{"compound": "intermetallic HfTaV", "space_group": "P3m1", "method": "PET-OMat-S (machine-learned potential)", "average volume per atom [A^3/atom]": 18.1}
{"compound": "GeSbTe", "space_group": "Pnna", "method": "r2SCAN+D3(BJ)", "average volume per atom [A^3/atom]": 32.5}
{"compound": "Zr2PtGe2 (zirconium platinum germanide)", "space_group": "C2/m", "method": "r2SCAN", "average volume per atom [A^3/atom]": 18.1}
{"compound": "MgCaP2Te3Se3", "space_group": "P1", "method": "r2SCAN+D3(BJ)", "average volume per atom [A^3/atom]": 28.5}
{"compound": "CaO2 (calcium oxide)", "space_group": "Immm", "method": "PET-OMat-S (machine-learned potential)", "average volume per atom [A^3/atom]": 13.1}
{"compound": "Zr2Ti2BiSb (zirconium titanium bismuth antimonide)", "space_group": "I4mm", "method": "PET-MAD-S 1.6 (machine-learned potential)", "average volume per atom [A^3/atom]": 21.3}
{"compound": "MgMn2Rh3", "space_group": "P4/mmm", "method": "PBEsol", "average volume per atom [A^3/atom]": 13.7}
{"compound": "Gd2S3-type Y2O3", "space_group": "Pnma", "method": "MACE-MPA-0 (machine-learned potential)", "average volume per atom [A^3/atom]": 13.2, "experiment": "Y2O3 (Ia-3): volume 14.90 Å³/atom (295 K, diffraction)"}
{"compound": "InAlRhIrFe2Hf2", "space_group": "I212121", "method": "N12", "average volume per atom [A^3/atom]": 14.9}
{"compound": "ordered LaZn2In0.5Ga0.5", "space_group": "Pmm2", "method": "r2SCAN", "average volume per atom [A^3/atom]": 21.4}
{"compound": "intermetallic Y2Cu2In", "space_group": "C2/m", "method": "r2SCAN", "average volume per atom [A^3/atom]": 21.4}
{"compound": "intermetallic MoPt6Pd", "space_group": "P4/mmm", "method": "MACE-MPA-0 (machine-learned potential)", "average volume per atom [A^3/atom]": 15.6}
{"compound": "LaRhNiP2 (lanthanum rhodium nickel phosphide)", "space_group": "P4/nmm", "method": "PET-OMat-S (machine-learned potential)", "average volume per atom [A^3/atom]": 16.1}
{"compound": "CsMgInAs2 (cesium magnesium indium arsenide)", "space_group": "C2/m", "method": "PET-MAD-S 1.6 (machine-learned potential)", "average volume per atom [A^3/atom]": 32.3}
{"compound": "intermetallic Ba2Sr2Zn", "space_group": "Fmmm", "method": "SevenNet-l3i5 (machine-learned potential)", "average volume per atom [A^3/atom]": 49.9}
{"compound": "AsSb5", "space_group": "Cm", "method": "rev-vdW-DF2", "average volume per atom [A^3/atom]": 30.9}
{"compound": "Cd2HgTe3 (cadmium mercury telluride)", "space_group": "Cmc21", "method": "HSE06", "average volume per atom [A^3/atom]": 35.4}
{"compound": "In5AsSb4", "space_group": "Imm2", "method": "PBEsol", "average volume per atom [A^3/atom]": 33.3}
{"compound": "intermetallic Pd6AgAlGa", "space_group": "Fmm2", "method": "HSE06", "average volume per atom [A^3/atom]": 14.9}
{"compound": "Ta5Mn4Rh", "space_group": "P4/mmm", "method": "PBEsol", "average volume per atom [A^3/atom]": 14.2}
{"compound": "SrCa5Ni3Si9 (strontium calcium nickel silicide)", "space_group": "Amm2", "method": "PBEsol", "average volume per atom [A^3/atom]": 19.4}
{"compound": "Nb10C7 (niobium carbide)", "space_group": "C2/m", "method": "PBEsol", "average volume per atom [A^3/atom]": 12.7}
{"compound": "intermetallic Ir4Pt2Al3Co3", "space_group": "I4/mmm", "method": "PET-OMat-S (machine-learned potential)", "average volume per atom [A^3/atom]": 13.5}
{"compound": "Sc2S3", "space_group": "Fddd", "method": "HSE06", "average volume per atom [A^3/atom]": 21.3}